r2SCAN+SOC gives Zr4O2SbS in P-6m2 a cell volume per atom of 16.2 Å^3/atom. rev-vdW-DF2 predicts that InSeCl7 in P1 has a cell volume per atom of 28.3 Å^3/atom. r²SCAN gives CdIn2SnAs3P in Cm (Cm order with 67% unlike pairs) a cell volume per atom of 27.7 Å^3/atom. GFN1-xTB (tight binding) gives Pb2Te3 in C2/c (remark: doubtful: it relaxed to a cell whose proportions differ from the given one's by over 8%) a cell volume per atom of 29.4 Å^3/atom. r2SCAN+rVV10 predicts that GeSc4Se7 in P-3m1 (+0.75% uniaxial strain along [11-20]) has a cell volume per atom of 24.1 Å^3/atom. mBEEF gives InBi (indium bismuthide) in P4/nmm (+2.4% biaxial strain in the (110) plane) a cell volume per atom of 31.9 Å^3/atom. In experiments on unstrained InBi (P4/nmm), the volume is 29.88 Å³/atom (diffraction). revTPSS gives ordered Zr0.5Ti0.5O2 in I41md (at 3 GPa) a cell volume per atom of 11.6 Å^3/atom. PET-MAD-S 1.6 (machine-learned potential) gives La6InGa in P-6m2 (at 3 GPa) a cell volume per atom of 29.0 Å^3/atom. GGA-PBEsol gives MnFe2Sn in P4/mmm a cell volume per atom of 12.8 Å^3/atom. GGA-PBEsol gives In2Ga3N5 in R3m (+0.5% uniaxial strain along [11-20]) a cell volume per atom of 13.0 Å^3/atom. rMS-RPBEl predicts that Zr5PtFe4 in P4/mmm (spins ferromagnetic) (remark: doubtful) has a cell volume per atom of 16.6 Å^3/atom. r2SCAN+rVV10 gives W3Ir2Ni in P4/mmm a cell volume per atom of 14.2 Å^3/atom. GGA-PBEsol predicts that BaMg2LaCu in P4/mmm has a cell volume per atom of 29.6 Å^3/atom. r²SCAN predicts that Fe2Ni9Cu in P4/mmm has a cell volume per atom of 10.8 Å^3/atom. GGA-PBEsol gives Ti2SnN in P63/mmc (+2% biaxial strain in the (0001) plane) a cell volume per atom of 14.5 Å^3/atom. PET-MAD-S 1.6 (machine-learned potential) predicts that Ga3AlN3Sb in Pm has a cell volume per atom of 15.7 Å^3/atom. GGA-PBEsol predicts that Au5Si in Amm2 has a cell volume per atom of 16.7 Å^3/atom. HSE gives CaSnTeO6 in P312 (+2% uniaxial strain along [1-100]) a cell volume per atom of 13.6 Å^3/atom. PET-OMat-S (machine-learned potential) predicts that Fe3Al (triiron aluminide) in Fm-3m (+1% biaxial strain in the (111) plane) has a cell volume per atom of 11.9 Å^3/atom. r²SCAN predicts that BeCP2 in I-42d has a cell volume per atom of 19.3 Å^3/atom. r²SCAN gives ScPtSi in I41md a cell volume per atom of 18.1 Å^3/atom. SG4 gives MoIr2Co in Cmcm a cell volume per atom of 13.3 Å^3/atom. HSE predicts that Ir7Ni2 in P-31m has a cell volume per atom of 13.3 Å^3/atom. GGA-PBEsol gives Sn3AsO4F3 in R3 a cell volume per atom of 17.4 Å^3/atom.